Computed values

Compound; Symmetry; System; Theory; Remark; Result; expt.
ZrCl4; #15; -; DFT-HSE06; -; calculated smallest direct gap 4.802 eV; -
Ni2GeSi; Pmn21; +2% uniaxial strain along [100]; revPBE; -; density of states within about 0.2 eV of the Fermi level 0.278 states/eV per atom; -
Hf3S4Se2; P3m1; -; B3LYP; -; calculated smallest direct gap 2.517 eV; -
InGaPAs; #8; -2.25% biaxial strain in (001), no Poisson relaxation; PBEsol+D3; -; calculated smallest direct gap 0.643 eV; -
Pt4TiSi3; #6; (010) plane strained biaxially by -2.4%; rSCAN; -; density of states within about 0.2 eV of the Fermi level 0.362 states/eV per atom; -
GeSn7; #215; uniaxial [110] strain of +1.6%; SCAN; -; volume 33.8 Å³/atom; -
Ga2Te2S; -; sheet, on the lattice of In2Te2S; DFT-PBEsol; -; work function 5.46 eV; -
WMo3O8; #148; -; MACE-MPA-0 (machine-learned potential); -; "shear modulus (Hill average) 94.55 GPa; Young's modulus (Hill average) 250.0 GPa; elastic constant C11 391.0 GPa; elastic constant C12 188.4 GPa; elastic constant C13 154.1 GPa; elastic constant C33 342.6 GPa"; -
Pb2SSe; #166; -; DFT-r2SCAN; doubtful: it includes the strain energy of another functional's geometry; formation energy -0.67 eV/atom; -
GaSc3O6; R3; -; DFT-PBEsol; -; electron effective mass 1.75 m_e; -
β-NaFeO2-type ZnGeN2; -; (001) plane strained biaxially by +1.5%; DFT-PBEsol; -; longest distance from Ge to its first shell of neighbours 1.884 Å; -
SrBVO5; #152; -; PBE+U; -; magnetic moment 0.00 μB/atom; -
In3P2Sb; Imm2; -; MACE-MPA-0 (machine-learned potential); without LO-TO splitting; highest zone-center phonon 309 cm-1; In3P2Sb (alloy, F-43m): highest zone-centre phonon 295 cm⁻¹ (film, room-temperature Raman scattering)
Ti3Se2O4; #5; (001) plane strained biaxially by -1.5%; PBE0; -; calculated band gap 3.06 eV; -
InPO4; Cmmm; -; mBJ; -; electron effective mass 0.33 m_e; -
HfTiO4; #12; uniaxial [010] strain of +3%; DFT-PBEsol; doubtful; "hole mass (harmonic mean over directions) 1.838 m_e; energy relative to the unstrained cell 8.647 meV/atom"; -
La2TlCoO6; P21/c; -; PBE+U; -; volume 14.0 Å³/atom; -
GaAlAsSb; #156; (0001) plane strained biaxially by +1.6%; DFT (LDA); -; calculated band gap 0.21 eV; -
BP; #42; -; rSCAN; doubtful: it includes the strain energy of another functional's geometry; energy relative to the zinc blende structure 392.1 meV/atom; -
zinc-blende GaP; F-43m; -2% biaxial strain in the (110) plane; DFT-PBEsol; -; electron effective mass 0.37 m_e; unstrained GaP (zincblende, F-43m): electron mass 0.34 m_e
CaAl2TiO6; #121; -; RPBE; -; hole mass (harmonic mean over directions) 1.084 m_e; -
cubic PbZrO3; -; -; DFT-PBE; -; "shear modulus (Hill average) 78.14 GPa; Young's modulus (Hill average) 201.0 GPa; elastic constant C11 294.1 GPa; elastic constant C12 88.16 GPa; elastic constant C44 64.89 GPa"; C11 212.3 GPa (cubic perovskite, single crystal, paraelectric phase, about 151 K above the antiferroelectric transition, Brillouin light scattering), C44 62.6 GPa (cubic perovskite, single crystal, paraelectric phase, close to the antiferroelectric transition temperature, Brillouin light scattering)
ZrTiGe2; #65; -; PET-OMAD-S (machine-learned potential); -; volume 17.1 Å³/atom; -
PdCo2RuGe2; #187; at a pressure of 10 GPa; DFT-PBE; -; "lattice constant a 4.170 Å; lattice constant c 5.103 Å; density 10.17 g/cm³; mean distance to the nearest neighbour 2.442 Å; shortest distance from Co to its first shell of neighbours 2.510 Å; longest distance from Co to its first shell of neighbours 2.734 Å"; -